First-principles data

Crystal; Space group; System; Functional; Result; experimental value
NbAs2; C2/m, #12; initial space group C2/m; DFT-PBE; "lattice parameter a 9.437 Å; b-axis length 3.410 Å; lattice constant c 7.865 Å; D_calc 7.313 g/cc; mean distance to the closest neighbouring atom 2.628 Å; β (conventional cell) 119.4 deg"; a = 9.356, b = 3.383, c = 7.797 Å (powder X-ray diffraction, on the paper's own axes), density = 7.41 g/cm³ (monoclinic)
In6PNAs4; Pmm2, #25; -; DFT-PBEsol; "lattice parameter a 4.142 Å; b-axis length 12.56 Å; lattice constant c 5.813 Å; D_calc 5.677 g/cc; mean distance to the closest neighbouring atom 2.450 Å; shortest As–X distance (X in the first shell) 2.603 Å"; -
Al; Fm-3m, #225; P = 3 GPa; DFT-r2SCAN; "lattice parameter a 3.950 Å; D_calc 2.909 g/cc; mean distance to the closest neighbouring atom 2.793 Å; shortest Al–X distance (X in the first shell) 2.793 Å; maximum distance from Al to its first-shell neighbors 2.793 Å; volume change -2.930 %"; "Al (Fm-3m) at ambient pressure: a = 4.04 Å; Al (cubic, Fm-3m) at ambient pressure: density = 2.7 g/cm³ (293 K)"
Y4Hf3MnO14; R-3m, #166; -; PBE+U; "lattice parameter a 7.351 Å; lattice constant c 17.94 Å"; -